DFT results

WSn3S2Se6 (P3m1) was studied in DFT-LDA (remark: doubtful: it includes the strain energy of another functional's geometry), where its formation enthalpy equals -0.31 eV per atom.
Within DFT (PBEsol), CuPbPd$_{2}$ (Pmmn) is found to have a formation enthalpy of -0.16 eV per atom.
Ce$_{2}$FeNNi (P4/mmm) was studied in r2SCAN meta-GGA, where its formation enthalpy equals -0.46 eV per atom.
Within LAK, C$_{5}$Mo$_{2}$Ti$_{2}$W (R3m) (remark: doubtful: it includes the strain energy of another functional's geometry) is found to have a formation enthalpy of -0.29 eV per atom.
MgLa3Ru (Pm-3m) was studied in r2SCAN meta-GGA, where its formation enthalpy equals -0.21 eV per atom.
As$_{5}$La$_{6}$P (C2/m) was studied in DFT (PBEsol), where its formation enthalpy equals -1.54 eV per atom.
Within HSE06 hybrid DFT, CdGa4Sb4S (R3m) is found to have a formation enthalpy of -0.34 eV per atom.
cubic triuranium silicide was studied in r2SCAN meta-GGA, where its formation enthalpy equals -0.23 eV per atom. Measurements on U3Si (I4/mcm) find a formation enthalpy of -100 kJ/mol, or -0.27 eV/atom (fluorine bomb calorimetry).
Within mBEEF, AgCuRb$_{2}$Te$_{2}$ (P$\bar{6}$m2) is found to have a formation enthalpy of -0.74 eV per atom.
Within r2SCAN+rVV10, Br$_{6}$CuRu (C2/m) is found to have a formation enthalpy of -0.58 eV per atom.
CuPd$_{2}$Zr (I4/mmm) was studied in DFT (PBEsol), where its formation enthalpy equals -0.63 eV per atom.
O$_{6}$ScTiY$_{2}$ (R$\bar{3}$) was studied in DFT (PBEsol), where its formation enthalpy equals -3.43 eV per atom.
Within r2SCAN meta-GGA, Ag8SbP2 (C2/m) is found to have a formation enthalpy of 0.12 eV per atom.
Mg$_{2}$PdPt$_{9}$ (P4/mmm) was studied in PET-OMat-S (machine-learned potential), where its formation enthalpy equals -0.42 eV per atom.
Sr4SnS5 (I4/m) was studied in DFT (PBEsol), where its formation enthalpy equals -1.85 eV per atom.
Au$_{3}$La$_{4}$Ru (Pmm2) was studied in SevenNet-l3i5 (machine-learned potential), where its formation enthalpy equals -0.70 eV per atom.
Hf$_{2}$S$_{3}$Se (R3m) was studied in r2SCAN+D3(BJ), where its formation enthalpy equals -1.57 eV per atom.
Within SevenNet-0 (machine-learned potential), AgAl$_{15}$Mo$_{3}$Ni$_{2}$ (Cm) is found to have a formation enthalpy of -0.18 eV per atom.
Ni$_{3}$S$_{4}$Sn (P$\bar{4}$3m) was studied in DFT-LDA, where its formation enthalpy equals -0.20 eV per atom.
Within DFT-LDA, As$_{7}$BiO$_{12}$ (P1) (remark: doubtful: it includes the strain energy of another functional's geometry) is found to have a formation enthalpy of -1.25 eV per atom.
Within WC, HfTiGe2O8 (C2/m) (remark: doubtful: it includes the strain energy of another functional's geometry) is found to have a formation enthalpy of -2.48 eV per atom.
Within r2SCAN+D3(BJ), Au$_{2}$GeSe$_{3}$ (Cc) (remark: doubtful: it includes the strain energy of another functional's geometry) is found to have a formation enthalpy of -0.10 eV per atom.
Within DFT (PBEsol), As$_{5}$Bi$_{2}$Ga$_{6}$In (Imm2) is found to have a formation enthalpy of -0.15 eV per atom.
Mg$_{4}$Nb$_{2}$O$_{9}$ (P6$_{3}$/m) was studied in HSE06 hybrid DFT, where its formation enthalpy equals -2.84 eV per atom. As measured, Mg4Nb2O9 (P-3c1) has a formation enthalpy of -4424 kJ/mol (powder, DSC heat of reaction of MgO with Nb2O5).
Within r2SCAN+D3(BJ), Bi$_{2}$Sb$_{2}$Sc$_{2}$Te$_{9}$ (Cm) is found to have a formation enthalpy of -0.61 eV per atom.
Nb$_{3}$Se$_{6}$W (R3) was studied in mBEEF (remark: doubtful: it includes the strain energy of another functional's geometry), where its formation enthalpy equals -0.45 eV per atom.
Within HSE06 hybrid DFT, Hf$_{3}$Y$_{4}$ (I4/mmm) (remark: doubtful: it relaxed to a cell whose proportions differ from the given one's by over 8%) is found to have a formation enthalpy of 0.16 eV per atom.
LuWO4 (Cmmm) was studied in r2SCAN meta-GGA, where its formation enthalpy equals -2.82 eV per atom.
Br$_{4}$CaK$_{2}$ (I4/mmm) was studied in MS-B86bl, where its formation enthalpy equals -1.91 eV per atom.
Ag$_{4}$Ge$_{2}$HgS$_{7}$ (Cc) was studied in MACE-MPA-0+D3(BJ) (machine-learned potential), where its formation enthalpy equals -0.28 eV per atom.
Ca$_{6}$IrO (P$\bar{3}$1m) was studied in DFT-LDA (remark: doubtful: it includes the strain energy of another functional's geometry), where its formation enthalpy equals -0.78 eV per atom.
Within DFT-LDA, CaFeGe$_{2}$Ru (I$\bar{4}$m2) is found to have a formation enthalpy of -0.45 eV per atom.